{"formula": "RbKNaSb (rubidium potassium sodium antimonide)", "sg": "P63mc, No. 186", "xc": "DFT-LDA", "volume per atom [Å3/atom]": 36.1}
{"formula": "ordered In0.5Al1.5NAs", "sg": "Cm, No. 8", "xc": "r2SCAN meta-GGA", "volume per atom [Å3/atom]": 17.0}
{"formula": "intermetallic Co3PtCu4", "sg": "P2/m, No. 10", "xc": "EAM (force field)", "volume per atom [Å3/atom]": 11.7}
{"formula": "La2Al3LuO9 (lanthanum aluminum lutetium oxide)", "sg": "P3m1, No. 156", "xc": "BEEF-vdW", "volume per atom [Å3/atom]": 12.5}
{"formula": "Cu3SbSe4", "sg": "I-42m, No. 121", "case": "-0.75% isotropic strain within the (110) plane", "xc": "DFT (PBEsol)", "volume per atom [Å3/atom]": 22.0, "experiment": "unstrained Cu3SbSe4 (I-42m): volume = 22.59 Å³/atom (diffraction)"}
{"formula": "CuAlF6", "sg": "P3", "xc": "DFT (PBEsol)", "remark": "doubtful", "volume per atom [Å3/atom]": 11.0}
{"formula": "NbMoN2 (niobium molybdenum nitride)", "sg": "Pmma, No. 51", "xc": "r2SCAN meta-GGA", "volume per atom [Å3/atom]": 10.4}
{"formula": "MoPtGa", "sg": "Cmmm", "xc": "r2SCAN meta-GGA", "volume per atom [Å3/atom]": 15.2}